Calculations on LiNiH3 [Pm-3m] with PBEsol yield a computed band gap of 0.0 eV.
Calculations on In2Ga3As2Sb3 [R3m] (-1% biaxial strain in the (10-10) plane) with r2SCAN yield a volume of 28 Å³ per atom.
With HSE06, we obtain for WSnO₄ [Pnna] (+0.75% isotropic strain within the (100) plane) a lowest optical phonon at the zone centre (negative if imaginary) of -35.28 cm⁻¹.
Calculations on BiSb₃S₄Te₂ [Cm] with HISS yield a computed band gap of 1.1 eV.
Calculations on Hg2STe [P-4m2] (+3% biaxial strain in the (001) plane, other dimensions held) with PBEsol+D3(BJ) yield an energy relative to the unstrained cell of 16.37 meV/atom and a mean in-plane stress, positive in tension of 3.022 GPa.
As measured, AgCNS (C2/c) has a formation enthalpy of 21 kcal/mol, or 0.228 eV/atom. Calculations on AgCNS [R3m] with RPA@r2SCAN yield a formation energy of 0.3 eV per atom.
With MACE-MPA-0 (machine-learned potential), we obtain for SrMg2Si2O7 [Imm2] a volume of 11 Å³ per atom.
As measured, TiO2 (P42/mnm) has a highest zone-centre phonon of 828 cm⁻¹ (300 K, polarised Raman). With rigid-ion Morse (force field), we obtain for TiO2 [Pna21] (remark: without LO-TO splitting) a highest zone-center phonon of 984 cm⁻¹.